First-principles data

With DFT-PBEsol, we obtain for BaLaIn2 (P4/mmm) a Debye temperature derived from elastic moduli of 176.5 K.
Calculations on MgMnSi (P4/nmm, #129) with DFT-r2SCAN yield an a of 3.834 Å, a c of 6.412 Å, a density of 3.782 g/cm^3, an average distance from each atom to its closest neighbor of 2.538 Å and an average bond length from Si to its 4 closest atoms of 2.419 Å.
Calculations on MgIr₃ (Imm2, #44) (at a pressure of 12 GPa) with DFT-HSE06 yield a cell volume per atom of 13.7 A^3/atom.
Calculations on B2 MnPd ((001) in-plane biaxial strain of +2.4%, no out-of-plane cell relaxation) with DFT-HSE06 (remark: not the ground state) yield a calculated electronic band gap of 0.00 eV. Measurements on unstrained MnPd (P4/mmm) find a band gap of 0 eV (metallic, no gap).
Calculations on beta-Be₃N₂ (biaxially strained by +2.4% in the (0001) plane) with DFT (LDA) (remark: without LO-TO splitting) yield a top zone-centre optical mode of 1150 cm-1.
Calculations on Cd2P2O7 (C2/m) with DFT-r2SCAN yield an enthalpy of formation of -2.12 eV per atom.
Calculations on Zn₃HgW₂O₈ (P1, #1) with DFT-PBEsol yield a K_0 of 81 GPa.
Calculations on TiHfW₂N₄ (Pmm2, #25) with DFT-PBEsol yield a polycrystalline longitudinal sound velocity of 6.904 km/s, a polycrystalline shear wave velocity of 4.097 km/s and a Debye temperature derived from elastic moduli of 621.2 K.
With PET-OMat-S (machine-learned potential), we obtain for Mg₂Zn₃S₂Te₃ (R3m, #160) a cell volume per atom of 27.2 A^3/atom.
With PET-OMAD-S (machine-learned potential), we obtain for Ti₂W (I4/mmm, #139) a K_0 of 133 GPa.
Calculations on VFe₄AlSi₂ (R3̄m, #166) (biaxially strained by -1.5% in the (101̄0) plane) with HISS yield a calculated direct band gap of 2.240 eV, a strain energy per atom of 9.724 meV per atom and a ⟨σ_∥⟩ (tension positive) of -10.37 GPa.
With DFT-r2SCAN, we obtain for double perovskite Ba₂ZnWO₆ (biaxially strained by +2.4% in the (110) plane) (remark: without LO-TO splitting) a top zone-centre optical mode of 790 cm-1. In experiments on unstrained Ba2ZnWO6 (Fm-3m), the highest zone-centre phonon is 822 cm⁻¹ (powder, Raman).
Calculations on V₂Mo (P3̄m1, #164) with PET-MAD-S 1.6 (machine-learned potential) yield a second-order elastic constant C44 of 69.48 GPa, a Poisson's ratio ν_H in the Hill approximation of 0.347, a polycrystalline longitudinal sound velocity of 5.624 km/s, a polycrystalline shear wave velocity of 2.723 km/s and a Debye temperature derived from elastic moduli of 376.6 K.
Calculations on Ca6Sn2NF (Fm-3m) with DFT-PBEsol yield a largest normal-mode wavenumber at the simulation cell's Brillouin-zone center of 426.6 cm-1.
With DFT-r2SCAN, we obtain for GaIn3As4 (Pmn21) a lowest optical-branch frequency at the BZ center (negative for an imaginary mode) of 43.44 cm-1.
With DFT-r2SCAN, we obtain for ZnCd2Ge3As6 (C2) an electronic density of states near the Fermi level (within about 0.4 eV) of 0.133 states/eV per atom, a largest normal-mode wavenumber at the simulation cell's Brillouin-zone center of 274.6 cm-1 and a ΔH_mix relative to ZnGeAs₂ (P4̄m2) and CdGeAs₂ (P4̄m2) of 7.568 meV per atom.
Calculations on Mg₂YSi₂ (P4/mmm, #123) (biaxially strained by +0.8% in the (001) plane) with DFT-PBEsol yield an electronic density of states near the Fermi level (within about 0.2 eV) of 0.355 states/eV per atom, a strain energy per atom of 1.258 meV per atom and a ⟨σ_∥⟩ (tension positive) of 1.256 GPa.
Calculations on SiGe₄C (P3m1, #156) (at a pressure of 6 GPa) with GFN1-xTB (tight binding) yield a cell volume per atom of 19.1 A^3/atom.
Calculations on 2H-NbSe2 (P63/mmc) (+4.5% biaxial strain in the (0001) plane, other dimensions held) with DFT (LDA) (remark: without LO-TO splitting) yield a top zone-centre optical mode of 262 cm-1.
With DFT-r2SCAN, we obtain for Cd₂SbI (I4̄2d, #122) a cell volume per atom of 38.1 A^3/atom.
Calculations on AgAuHgSiSeTe3 (P1) with DFT-r2SCAN yield a calculated direct band gap of 0.436 eV.
Calculations on AlBiO₄ (Cmmm, #65) with B3LYP yield a calculated electronic band gap of 1.70 eV.
Calculations on Si₃Ge₂Sn (I4̄m2, #119) (-3.6% strain along [001], no Poisson relaxation) with PET-MAD-S 1.6 (machine-learned potential) yield a strain energy per atom of 10.66 meV per atom and a uniaxial stress (+ tensile, − compressive) of -4.173 GPa.
With WC, we obtain for HfCuP (P-6m2) an electronic density of states near the Fermi level (within about 0.2 eV) of 0.098 states/eV per atom.